DFT results

LiSn (space group Pmma) | r2SCAN+rVV10 | volume 20 Å³ per atom; vs experiment: LiSn (P2/m): volume = 20.53 Å³/atom (diffraction)
Li2CuP (space group P6_3/mmc) | r2SCAN+rVV10 | magnetic moment 0.0 μB per atom
SrBe2Br6 (space group C2/m) | r2SCAN, of the electrons alone | refractive index 1.752 | birefringence 0.071
Ba2SmTaO6 (space group I4/m) | r2SCAN | volume 16 Å³ per atom
Tc3B4C (space group P-6m2) | time-dependent LDA | main peak of electron energy loss by TDDFT 27.7 eV
Sr4BiSbO (space group I4mm) | r2SCAN | static dielectric constant 18
Na6HSe2Cl (space group Fm-3m) | HSE06 | calculated least direct gap 3.84 eV
ZrWRe2 (space group Fm-3m) | r2SCAN | mean absorption of a small sphere in water from 700 to 1350 nm 2.1 μm² per μm³ | mean absorption of a small sphere in water from 400 to 700 nm 9.0 μm² per μm³
Sc3MgN (space group Pm-3m) | r2SCAN+rVV10 | formation energy -0.9 eV per atom
RbBaBi (space group Pnma), temperature: 300 | Boltzmann equation in PET-MAD, on a structure that the potential relaxed and DFT didn't | share of the lattice thermal conductivity that is tunnelling between modes at 300 K by the Boltzmann equation in a learned potential 10 % | share of the heat-carrying phonons' scattering that is by four-phonon collisions at 300 K by the Boltzmann equation in a learned potential 11 % | free path beyond which half of the heat is carried at 300 K by the Boltzmann equation in a learned potential 12.4 nm
SbTeI (space group R3m) | r2SCAN+rVV10 | volume 37 Å³ per atom; vs experiment: SbTeI (C2/m): volume = 34.63 Å³/atom (diffraction)
NbC (space group R-3m) | linear response in PBEsol | electron-phonon coupling λ 1.02; vs experiment: NbC (rock salt, Fm-3m): electron–phonon coupling constant = 0.6 (powder, by McMillan's formula, specific heat and Tc with McMillan formula)